First-principles data

Q: What does SevenNet-l3i5+D3(BJ) (machine-learned potential) give for ordered W0.75Mo0.25SSe in Cm (+0.8% (100) biaxial strain)?
A: The volume is 18.7 Å³ per atom.

Task: estimate the PET-OMat-S (machine-learned potential) result for CdZnO2 in P3m1 (-1% biaxial strain in the (0001) plane).
Answer: volume 14.5 Å³ per atom

Q: What does optB88-vdW give for TaPtTe4 in P2/m?
A: The density of states within about 0.2 eV of the Fermi level is 0.618 states/eV per atom.

Task: estimate the PBEsol result for MoRu in P-6m2 (-0.8% (0001) biaxial strain) (remark: without LO-TO splitting).
Answer: top optical phonon 163 cm⁻¹

Task: estimate the PBEsol result for chalcopyrite cadmium silicon arsenide in I-42d.
Answer: lowest optical phonon at the zone centre (negative if imaginary) 43.98 cm⁻¹

Task: estimate the HSE06 result for ordered Sn0.2Si0.8C in P3m1 (-1% [1-100] uniaxial strain).
Answer: calculated band gap 1.40 eV

Task: estimate the r2SCAN result for Ni2AsBr in P-4m2 (+2.4% uniaxial strain along [100]).
Answer: volume 18.8 Å³ per atom

Q: What does SCAN give for β-quartz silica (+2% (10-10) biaxial strain)?
A: The volume is 13.9 Å³ per atom.
Experiment gives unstrained SiO2 (P6222) a volume of 13.23 Å³/atom (diffraction).